According to PET-MAD-S 1.6 (machine-learned potential), Ta2O5 (Pmmn) (-2% isotropic strain within the (100) plane) has an E_strain of 14.93 meV per atom and an average of the two in-plane principal stresses (tension taken as positive) of -9.376 GPa.
According to DFT-PBEsol, TaLiO3 (P4/mbm) has an energy difference ΔE with respect to the R3c phase of 90.59 meV per atom.
According to DFT-r2SCAN, K2AgTaS4 (Fddd) has an average volume per atom of 28.1 Å3/atom. Experiment gives K2AgTaS4 (Fddd) a volume of 27.69 Å³/atom (diffraction).
According to SevenNet-l3i5 (machine-learned potential), Sr2BaO3 (P-3m1) (P3m1 ordering, 17% unlike pairs) has a ΔEf of -2.63 eV per atom.
At the PBE+D3(BJ) level, MoSnS3Te (P3m1) shows a DOS within ~0.2 eV of EF of 0.416 states/eV per atom.
According to DFT-PBEsol, TiTa2CN2 (P-3m1) has an average volume per atom of 10.3 Å3/atom.
At the AM05 level, gamma′-Co3Nb (-3% isotropic strain within the (001) plane) shows a lowest q = 0 optical phonon frequency ν_opt (minus sign if imaginary) of 193.6 1/cm.
According to DFT-r2SCAN, Pd3Nb2Se8 (Pbam) (-2% biaxial strain in the (001) plane) has a longest Se bond length in the first coordination shell of 2.631 Å and a lattice strain perpendicular to the (001) planes of 0.501 %.
At the DFT (LDA) level, TiOF2 (P4/mmm) shows an average volume per atom of 13.6 Å3/atom.
According to DFT-r2SCAN, rock-salt CdO has an average volume per atom of 13.2 Å3/atom. Experiment gives it a volume of 12.94 Å³/atom (diffraction).
At the r2SCAN+rVV10 level, Re2O4Cl5 (P1) (+0.75% isotropic strain within the (001) plane) shows a net magnetization of 0.09 μ_B/atom.
At the RPBE level, GeSc2Se2Te2 (Imm2) (uniaxial strain ε = -3.6% along [001]) shows a hole effective mass (harmonic mean over directions) of 0.269 m0.